Computed values

With PET-OMAD-S (machine-learned potential), we obtain for Hf₂ZrTiO₈ (hafnium zirconium titanium oxide) [P4̄2m] a volume of 11 Å³/atom. Calculations on GeSi₃O₈ [P3m1] with LDA yield a volume of 18 Å³/atom. With SevenNet-l3i5 (machine-learned potential), we obtain for intermetallic PtAuCu₂Zn₄ [Pmmm] a volume of 14 Å³/atom. With MACE-MPA-0 (machine-learned potential), we obtain for WCu [R-3m] a volume of 14 Å³/atom. Calculations on Ga₃PAsSb [P3m1] with PET-OMAD-S (machine-learned potential) yield a volume of 24 Å³/atom. With PBE+D3(BJ), we obtain for ReSTe [R3m] a volume of 20 Å³/atom. Experiment gives ReSTe (F-43m) a volume of 21.19 Å³/atom (diffraction). With WC, we obtain for B1 GeC a volume of 10 Å³/atom. With PET-OMAD-S+D3(BJ) (machine-learned potential), we obtain for NaLiNb₂O₆ (sodium lithium niobium oxide) [R3] a volume of 12 Å³/atom. With PBE, we obtain for RbLiBa2Cl6 [P4/mmm] (at 3 GPa) a volume of 38 Å³/atom. Calculations on Lu₄Bi₃P (lutetium bismuth phosphide) [Pm3̄m] with revTPSS yield a volume of 27 Å³/atom. With PBEsol, we obtain for AlIn₅P₄As₂ [P3m1] (-1% biaxial strain in the (0001) plane) a volume of 25 Å³/atom. Calculations on Cd₄HgS₅ (cadmium mercury sulfide) [Imm2] (+3% biaxial strain in the (001) plane) with r²SCAN+rVV10 yield a volume of 25 Å³/atom. Calculations on Cd2PI [P3m1] with LDA yield a volume of 30 Å³/atom. Calculations on Ni₂NF [P4̄m2] with PBEsol yield a volume of 10 Å³/atom. With PET-OMat-S (machine-learned potential), we obtain for Ag₃Ca₃P₂As [P6̄] a volume of 21 Å³/atom. With PBEsol, we obtain for HfSnSi₂O₈ [Imm2] a volume of 10 Å³/atom. Calculations on 3R-MoS₂ (-1.5% biaxial strain in the (0001) plane) with PBE+D3(BJ) yield a volume of 17 Å³/atom. As measured, unstrained MoS2 (R3m) has a volume of 17.68 Å³/atom (diffraction). Calculations on RbKNiAs2 [Cmcm] with PBE yield a volume of 29 Å³/atom. Calculations on GaAlSb₂ (gallium aluminum antimonide) [P3m1] (-3% biaxial strain in the (11-20) plane) with PBE yield a volume of 29 Å³/atom. Calculations on MgCaNH [Imma] with PBE yield a volume of 14 Å³/atom. With rev-vdW-DF2, we obtain for SnMgO₂ (tin magnesium oxide) [Imma] a volume of 17 Å³/atom. Calculations on AlBP2 [P3m1] (-1% biaxial strain in the (0001) plane) with PBEsol yield a volume of 16 Å³/atom. Calculations on rock salt InAs [Fm3̄m] with LDA yield a volume of 22 Å³/atom. In experiments on InAs (F-43m), the volume is 27.79 Å³/atom (diffraction). With PBEsol+U, we obtain for FeSbI [Pmn21] a volume of 22 Å³/atom.